Calculated properties

Sr2MgMoO6 (I4/m); r²SCAN+rVV10; volume 12.2 A^3/atom [experiment: Sr2MgMoO6 (P-1): volume 12.27 Å³/atom (diffraction)]
Sc2IrAuSb2 (I-42d); DFT (PBE); density 9.02 g cm⁻³; decomposition energy (negative if stable) -91 meV atom⁻¹; cohesive energy E_c 4.87 eV atom⁻¹
Pr2Mo2O7 (I41/a); r²SCAN+U; spin polarisation of the current along its most favourable direction 0.0 %; largest altermagnetic band splitting 0.00 eV; mean altermagnetic band splitting 0.000 eV; energy gain of the most stable altermagnetic configuration over the lowest non-altermagnetic one -42.1 meV per magnetic atom
BaSr3Fe4O11 (Cmmm); r²SCAN+U; density 5.61 g cm⁻³; decomposition energy (negative if stable) 5 meV atom⁻¹